Formula	Symmetry	System	Functional	Remark	Result	expt.
BCl3	P63/m	at 2 GPa	DD-r²SCANH	-	theoretical E_gap 7.9 eV	-
ZrTi₃Mo₆Cr₂	R3m	-	MACE-MPA-0 (machine-learned potential)	-	lowest ω_opt(Γ) (< 0 if imaginary) 96.78 1/cm	-
Mo₂Ga	I4/mmm	-	DFT (LDA)	-	V/N 15 Å³ per atom	-
WMo5	C2/m	-	WC	doubtful: the average over energy may be far from the value at the Fermi level itself, and can even change the other way	mean density of states in a window of roughly ±0.2 eV centred on EF 0.600 states/eV per atom	-
SrCaYAgSe₄	P2/m	biaxially strained by -1.6% in the (001) plane	PBE0	-	theoretical Eg (direct) 2.831 eV	-
TiMoPtAl₅	Pmm2	-	DFT-PBEsol	-	compression modulus 146 GPa	-
La4Se5S	Pm	-	DFT-PBEsol	doubtful	⟨ε∞⟩ 8.093; static refractive index n(0) averaged over directions 2.845	-
MgMnPt₂	Pmmm	-	SevenNet-0 (machine-learned potential)	-	compression modulus 142 GPa	-
LaZn₄In	Cmmm	-	HSE03	without LO-TO splitting	top zone-centre optical mode 211 1/cm	-
Ni₂PdIn	P4/mmm	-	SCAN	-	mean density of states in a window of roughly ±0.2 eV centred on EF 0.644 states/eV per atom; spin polarisation near the Fermi level -63.85 %; largest on-site spin moment 0.470 Bohr magnetons	-
Rb₂PoBr₆	I4/m	-	DFT-HSE06	-	theoretical Eg (direct) 3.733 eV	-
Ga₂S₃	Cm	-	Hartree-Fock	-	V/N 27 Å³ per atom	Ga2S3 (Cc): volume = 21.34 Å³/atom (294 K, diffraction)
IrAg₅	Cmmm	-	DFT-PBEsol	-	mean density of states in a window of roughly ±0.2 eV centred on EF 0.489 states/eV per atom; arithmetic mean of the Voigt and Reuss shear moduli 39.54 GPa; E_Hill 108.9 GPa; VRH Poisson's ratio 0.377; aggregate compressional wave velocity VP 3.989 km s⁻¹; transverse wave speed cT in a polycrystalline solid 1.774 km s⁻¹	-
Li₃As	Fm3̄m	-	DFT-r2SCAN	doubtful	average nearest-neighbor distance ⟨dNN⟩ 2.632 Å; cell parameter a 6.078 Å; mean bond length at the As site for 8-fold coordination 2.632 Å	a = 6.214 Å (powder X-ray diffraction)
B2 MoAl	-	-	MS2	-	mean density of states in a window of roughly ±0.2 eV centred on EF 1.374 states/eV per atom; Fermi velocity averaged over the Fermi surface 4.365 10⁵ m/s	-
TiMo₂Sb	P4₂/mmc	-	DFT-HSE06	-	V/N 16 Å³ per atom	-
TaVMoRu	F-43m	-	PET-OMat-S (machine-learned potential)	-	formation energy -0.3 eV/atom	-
Sr₄SbBiO	I4mm	lattice fixed to that of Ba₄SbBiO	DFT-r2SCAN	without LO-TO splitting	top zone-centre optical mode 299 1/cm	-
zincblende BN	-	+2.25% shear deformation between [110] and [001]	DFT-PBEsol	without LO-TO splitting	top zone-centre optical mode 1077 1/cm	unstrained BN (zinc blende, F-43m): highest zone-centre phonon = 1055 cm⁻¹ (UV Raman)
CuO	P4₂/mmc	-	DFT (LDA)	-	V/N 10 Å³ per atom	CuO (C2/c): volume = 10.13 Å³/atom (diffraction)
CsK₂AgO₂	I4/mmm	-	HSE12s	-	theoretical Eg (direct) 3.033 eV	-
MoWO₄Cl₄	Pm	-	DD-r²SCANH+SOC	-	theoretical E_gap 4.3 eV	-
CsAgPbF6	P312	-	DFT-r2SCAN	-	lowest ω_opt(Γ) (< 0 if imaginary) 26.00 1/cm; ⟨ε∞⟩ 2.162; static refractive index n(0) averaged over directions 1.470	-
Ag₄LaY	F4̄3m	-	DFT-HSE06	-	theoretical E_gap 0.0 eV	-